First-principles data

HSE06 hybrid DFT run on Al₂Ga₅As₄Sb₃ (No. 8) finished: calculated widest band gap in the vicinity of the Fermi level = 0.276 eV, calculated energy gap between occupied and unoccupied states = 0.276 eV
HSE06 hybrid DFT run on reidite (ZrSiO₄) (No. 88), Co-on-Si substitution, 1/4 substitution finished: calculated widest band gap in the vicinity of the Fermi level = 2.115 eV, calculated energy gap between occupied and unoccupied states = 1.868 eV, net spin magnetization integrated over the cell = 5 μ_B, maximum site-projected spin moment = 3.262 μ_B [experiment: undoped ZrSiO4 (phase not stated): band gap = 6.5 eV]
revPBE0 run on Al₃GaIn₂N₆ (No. 6), Si-on-N substitution (site 2 of 6), with 4.17% silicon finished: calculated widest band gap in the vicinity of the Fermi level = 1.758 eV, calculated energy gap between occupied and unoccupied states = 1.758 eV, net spin magnetization integrated over the cell = 1 μ_B, maximum site-projected spin moment = 0.224 μ_B
r2SCAN meta-GGA run on In₃PAs₂ (No. 6), Fe-on-In substitution (site 3 of 6), with 4.17% iron finished: calculated widest band gap in the vicinity of the Fermi level = 0.366 eV, calculated energy gap between occupied and unoccupied states = 0.366 eV [experiment: undoped In3PAs2 (alloy, F-43m): band gap = 0.7 eV (0 K, transmission edge and photoluminescence)]
PBE0 run on HfSn4S3Se7 (P3m1), neutral S-on-Se antisite (site 3 of 7), 45-atom cell finished: calculated widest band gap in the vicinity of the Fermi level = 1.651 eV, calculated energy gap between occupied and unoccupied states = 1.651 eV
DFT-LDA run on Al₃Ga₄As₇ (No. 146), neutral antisite Ga on the As sublattice (next to 2 Al and 2 Ga), 56-atom supercell finished: calculated widest band gap in the vicinity of the Fermi level = 0.551 eV, calculated energy gap between occupied and unoccupied states = 0.000 eV
DFT (PBEsol) run on Zn₃Rb₂O₄ (No. 15), neutral vacant Rb site, 36-atom supercell finished: calculated widest band gap in the vicinity of the Fermi level = 1.555 eV, calculated energy gap between occupied and unoccupied states = 0.000 eV
PBEsol0 run on MgMnCo3O8 (C2), neutral Mn interstitial, 26-atom cell (remark: doubtful) finished: calculated widest band gap in the vicinity of the Fermi level = 2.031 eV, calculated energy gap between occupied and unoccupied states = 2.031 eV
HSE06 hybrid DFT run on TaAlBa₂O₆ (No. 225), W-on-Ta substitution, 1/4 substitution finished: calculated widest band gap in the vicinity of the Fermi level = 2.850 eV, calculated energy gap between occupied and unoccupied states = 1.361 eV, net spin magnetization integrated over the cell = 1 μ_B, maximum site-projected spin moment = 0.751 μ_B
HLE17 run on SnIn₂Se₃ (No. 11), Cd-on-In substitution (7-fold site), with 12.5% cadmium finished: calculated widest band gap in the vicinity of the Fermi level = 0.813 eV, calculated energy gap between occupied and unoccupied states = 0.000 eV
BEEF-vdW run on Bi₂Si₃O₉ (No. 176), Mn-on-Si substitution, 1/6 substitution (remark: doubtful) finished: calculated widest band gap in the vicinity of the Fermi level = 0.767 eV
HSEsol run on VNa₃F₆ (No. 14), Hg-on-Na substitution (7-fold site), with 16.7% mercury finished: calculated widest band gap in the vicinity of the Fermi level = 1.940 eV, calculated energy gap between occupied and unoccupied states = 1.466 eV, net spin magnetization integrated over the cell = 3 μ_B, maximum site-projected spin moment = 1.633 μ_B
HSE06 hybrid DFT run on Zn₂HgCdSe₄ (No. 6), neutral vacant Zn site (site 2 of 2), 32-atom supercell finished: calculated widest band gap in the vicinity of the Fermi level = 1.366 eV, calculated energy gap between occupied and unoccupied states = 0.000 eV
r²SCAN50 run on W₂La₂O₉ (No. 2), K-on-W substitution (5-fold site), 1/4 substitution (remark: doubtful) finished: calculated widest band gap in the vicinity of the Fermi level = 5.202 eV
B3LYP run on Ga₂In₃P₄As (No. 8) finished: calculated widest band gap in the vicinity of the Fermi level = 1.819 eV, calculated energy gap between occupied and unoccupied states = 1.819 eV
HSE06 hybrid DFT run on MnCN₂ (No. 166), P-on-N substitution, 1/16 substitution finished: calculated widest band gap in the vicinity of the Fermi level = 2.658 eV, calculated energy gap between occupied and unoccupied states = 2.658 eV, net spin magnetization integrated over the cell = 0.000 μ_B, maximum site-projected spin moment = 4.541 μ_B [experiment: undoped MnCN2 (R-3m): band gap = 3.4 eV (powder, 295 K, N K-edge X-ray emission and absorption)]